First-principles data

When AlMg3Ba2 in R-3m is calculated with r²SCAN, the a-axis length is 6.424 angstrom and the lattice constant c is 15.86 angstrom.
We ran r²SCAN on RhIr4Mo5 in P4/mmm and found that its a-axis length is 2.748 angstrom and its lattice constant c is 19.48 angstrom.
When Zn substituting for Pd in TiPdSi in Pnma (1 in 16) is calculated with r²SCAN, the a-axis length is 6.329 angstrom, the cell parameter along the b axis is 3.771 angstrom, the lattice constant c is 7.385 angstrom, the avg. dopant–NN distance (12 neighbors) is 2.745 angstrom and the volume change per atom is -0.052 %.
When Sb substituting for Sn in YRh3Sn2 in P6mm (1 in 12) is calculated with r²SCAN, the a-axis length is 5.684 angstrom, the lattice constant c is 4.211 angstrom, the avg. dopant–NN distance (6 neighbors) is 2.643 angstrom and the volume change per atom is -0.051 %.
We ran r²SCAN on a calcium-on-lanthanum substitution (Ca_La) in BiLaRb2S4 in P2/m (1 of 4 replaced) and found that its a-axis length is 7.289 angstrom, its cell parameter along the b axis is 4.219 angstrom, its lattice constant c is 8.056 angstrom, its avg. dopant–NN distance (6 neighbors) is 2.878 angstrom and its volume change per atom is -1.160 %.
When a tungsten-on-chromium substitution (W_Cr) in CrLiKO4 in I-4 (1 of 4 replaced) is calculated with r²SCAN, the a-axis length is 5.563 angstrom, the lattice constant c is 8.051 angstrom, the avg. dopant–NN distance (4 neighbors) is 1.778 angstrom and the volume change per atom is 2.368 %.
When Hg substituting for Al (site 1 of 2) in GaAl3P4 in Pmm2 (1 in 12) is calculated with r²SCAN, the a-axis length is 3.886 angstrom, the cell parameter along the b axis is 7.766 angstrom, the lattice constant c is 5.479 angstrom, the avg. dopant–NN distance (4 neighbors) is 2.520 angstrom and the volume change per atom is 1.204 %.
When a tin-on-germanium substitution (Sn_Ge) (next to 3 Ir) in PdIrMg4Ge2 in P-6m2 (25% Sn substitution) is calculated with r²SCAN, the a-axis length is 4.406 angstrom, the lattice constant c is 8.590 angstrom, the avg. dopant–NN distance (3 neighbors) is 2.544 angstrom and the volume change per atom is 3.165 %.
We ran r²SCAN on Rh3ZrGe2 in P63/mmc and found that its a-axis length is 4.252 angstrom, its lattice constant c is 11.72 angstrom, its crystal density is 9.869 g/cm3, its nearest-neighbor distance averaged over all atoms is 2.580 angstrom and its shortest interatomic distance d_min is 2.486 angstrom.
When Ti2La5O12 in C2/m is calculated with r²SCAN, the a-axis length is 12.85 angstrom, the cell parameter along the b axis is 6.072 angstrom and the lattice constant c is 7.732 angstrom.
We ran r²SCAN on a hafnium-on-titanium substitution (Hf_Ti) in ZnRhTi in P-3m1 (1 of 12 replaced) and found that its a-axis length is 4.377 angstrom, its lattice constant c is 5.269 angstrom, its avg. dopant–NN distance (14 neighbors) is 2.895 angstrom and its volume change per atom is 1.100 %.
We ran GGA-PBEsol on Pd3Ni7 in C2/m and found that its a-axis length is 13.01 angstrom, its cell parameter along the b axis is 3.619 angstrom, its lattice constant c is 5.100 angstrom, its crystal density is 10.31 g/cm3, its nearest-neighbor distance averaged over all atoms is 2.508 angstrom and its angle between the a and c axes of the conventional cell is 101.8 deg.
When AlCo2Si2 in P-3m1 is calculated with r²SCAN, the a-axis length is 3.894 angstrom and the lattice constant c is 4.583 angstrom.
We ran r²SCAN on InAgSr6 in Fmmm and found that its a-axis length is 8.126 angstrom, its cell parameter along the b axis is 8.131 angstrom, its lattice constant c is 21.14 angstrom, its crystal density is 3.559 g/cm3, its nearest-neighbor distance averaged over all atoms is 3.605 angstrom and its average distance from In to its 8 nearest neighbors is 3.452 angstrom.
When wurtzite indium monoantimonide in P63mc is calculated with r²SCAN, the a-axis length is 4.622 angstrom, the lattice constant c is 7.617 angstrom, the crystal density is 5.575 g/cm3, the nearest-neighbor distance averaged over all atoms is 2.837 angstrom and the average distance from In to its 4 nearest neighbors is 2.839 angstrom. Experiment gives InSb (P63mc) a = 4.571, c = 7.522 Å (nanostructure, X-ray diffraction). Experiment gives InSb (zincblende, F-43m) a density of 5780 kg/m³ (298 K).
When a boron-on-carbon substitution (B_C) (next to 5 Ti and 1 Zr) in ZrTiCN in P4mm (1 of 8 replaced) is calculated with r²SCAN, the a-axis length is 3.185 angstrom, the lattice constant c is 9.007 angstrom, the avg. dopant–NN distance (6 neighbors) is 2.240 angstrom and the volume change per atom is 0.667 %.
We ran r²SCAN on Ga substituting for Pt (site 2 of 3) in Sr2Pt4NiGe3 in P-4m2 (12.5% Ga) and found that its a-axis length is 4.303 angstrom, its lattice constant c is 10.37 angstrom, its avg. dopant–NN distance (4 neighbors) is 2.603 angstrom and its volume change per atom is 0.345 %.
We ran r²SCAN on Sc3PdO in Cmcm and found that its a-axis length is 3.338 angstrom, its cell parameter along the b axis is 11.57 angstrom and its lattice constant c is 8.556 angstrom.
When PtPd2W in Fmmm is calculated with r²SCAN, the a-axis length is 5.423 angstrom, the cell parameter along the b axis is 5.434 angstrom, the lattice constant c is 8.143 angstrom, the crystal density is 16.38 g/cm3, the nearest-neighbor distance averaged over all atoms is 2.712 angstrom and the average distance from Pd to its 12 nearest neighbors is 2.770 angstrom.
When NiHfGe2 in Pmn21 is calculated with r²SCAN, the a-axis length is 3.881 angstrom, the cell parameter along the b axis is 6.069 angstrom, the lattice constant c is 5.439 angstrom, the crystal density is 9.915 g/cm3, the nearest-neighbor distance averaged over all atoms is 2.465 angstrom and the shortest interatomic distance d_min is 2.384 angstrom.
When Zn substituting for Ga in V2Ni9Ga in P4/mmm (1 in 4) is calculated with GGA-PBEsol, the a-axis length is 3.511 angstrom, the lattice constant c is 10.53 angstrom, the avg. dopant–NN distance (12 neighbors) is 2.511 angstrom and the volume change per atom is -0.121 %.
When AlMn2Mo in Fm-3m is calculated with r²SCAN (remark: doubtful), the a-axis length is 6.141 angstrom, the crystal density is 6.678 g/cm3, the nearest-neighbor distance averaged over all atoms is 2.659 angstrom and the shortest interatomic distance d_min is 2.659 angstrom.
We ran r²SCAN on an aluminum-on-iron substitution (Al_Fe) in IrFeV6 in Pm-3 (1 of 4 replaced) and found that its a-axis length is 4.711 angstrom, its avg. dopant–NN distance (12 neighbors) is 2.683 angstrom and its volume change per atom is 1.286 %.
When Fe substituting for Co in CoAuSn6 in R-3 (1 in 4) is calculated with r²SCAN, the a-axis length is 6.422 angstrom, the lattice constant c is 16.26 angstrom, the avg. dopant–NN distance (6 neighbors) is 2.612 angstrom and the volume change per atom is 1.034 %.
When ZnZr4N3 in P63/mmc is calculated with r²SCAN, the a-axis length is 3.259 angstrom and the lattice constant c is 24.58 angstrom.
We ran GGA-PBEsol on a barium-on-lanthanum substitution (Ba_La) in LaP5 (lanthanum pentaphosphide) in P21/m (16.7% Ba substitution) (remark: doubtful: this method may have relaxed the cell to another structure than the given one) and found that its a-axis length is 4.706 angstrom, its cell parameter along the b axis is 9.641 angstrom, its lattice constant c is 5.667 angstrom, its avg. dopant–NN distance (10 neighbors) is 3.211 angstrom and its volume change per atom is 2.389 %.
When NaMnCl3 in R-3 is calculated with GGA-PBEsol, the a-axis length is 6.523 angstrom, the lattice constant c is 18.50 angstrom, the crystal density is 2.694 g/cm3, the nearest-neighbor distance averaged over all atoms is 2.534 angstrom and the average distance from Na to its 6 nearest neighbors is 2.801 angstrom. In experiments on it, a = 6.591, c = 18.627 Å (ilmenite type, single crystal, single-crystal X-ray diffraction) and the density is 2.62 g/cm³ (ilmenite type, 293 K, immersion in toluene).
When Na substituting for Co in delafossite PdCoO2 in R-3m (1 in 7) is calculated with r²SCAN, the a-axis length is 2.852 angstrom, the lattice constant c is 17.77 angstrom, the avg. dopant–NN distance (6 neighbors) is 2.100 angstrom and the volume change per atom is 1.979 %.
We ran r²SCAN on a gallium-on-tungsten substitution (Ga_W) in Rh3W in P63/mmc (16.7% Ga substitution) and found that its a-axis length is 5.451 angstrom, its lattice constant c is 4.352 angstrom, its avg. dopant–NN distance (12 neighbors) is 2.724 angstrom and its volume change per atom is -0.282 %.
We ran GGA-PBEsol on a ruthenium-on-iron substitution (Ru_Fe) in CoFe3Nb2 in R-3m (1 of 12 replaced) and found that its a-axis length is 4.708 angstrom, its lattice constant c is 11.79 angstrom, its avg. dopant–NN distance (6 neighbors) is 2.421 angstrom and its volume change per atom is 1.515 %.
When a silicon-on-antimony substitution (Si_Sb) (site 5 of 6) in ordered In0.5Ga0.5Sb in Pm (1 of 12 replaced) is calculated with r²SCAN, the a-axis length is 7.703 angstrom, the cell parameter along the b axis is 4.442 angstrom, the lattice constant c is 10.95 angstrom, the avg. dopant–NN distance (4 neighbors) is 2.534 angstrom and the volume change per atom is -2.478 %.
When an iridium-on-osmium substitution (Ir_Os) in OsRb2CsO4 in I-4m2 (1 of 4 replaced) is calculated with r²SCAN, the a-axis length is 6.616 angstrom, the lattice constant c is 7.721 angstrom, the avg. dopant–NN distance (4 neighbors) is 1.877 angstrom and the volume change per atom is -0.103 %.